monoclinic scheelite VBiO4 / r²SCAN (remark: without LO-TO splitting) / highest zone-center phonon frequency: 825 cm⁻¹ [experimental value: highest zone-centre phonon 825 cm⁻¹ (monoclinic, powder, Raman spectroscopy)]
Sc2PBi (P63/mmc, hexagonal) / GGA-PBEsol / volume: 21.7 Å³ per atom
Ag5Pd intermetallic (R32, rhombohedral) / r²SCAN+D3(BJ) / formation energy: -0.05 eV per atom
SiGe4C (P3m1) / HSE / density of states within about 0.2 eV of the Fermi level: 0.059 states/eV per atom / shear modulus (Hill average): 62.14 GPa / Young's modulus (Hill average): 152.5 GPa / elastic constant C11: 169.0 GPa / elastic constant C12: 55.61 GPa / elastic constant C13: 41.41 GPa
Ba5Sb2OS (P4/mmm, tetragonal) / AM05 / volume: 36.0 Å³ per atom
Ti3Bi (P63/mmc) / SCAN / calculated band gap: 0.00 eV [experimental value: Ti3Bi (phase not stated): band gap 0 eV (a metal, no gap)]
AlB2-type TaB2, (10-10) biaxial strain, ε = +2.4% / r²SCAN (remark: doubtful; without LO-TO splitting) / highest zone-center phonon frequency: 807 cm⁻¹
copper telluride (Cu3Te2) (P-3m1, trigonal) / r²SCAN / resistivity at 300 K: 20.1 μΩ cm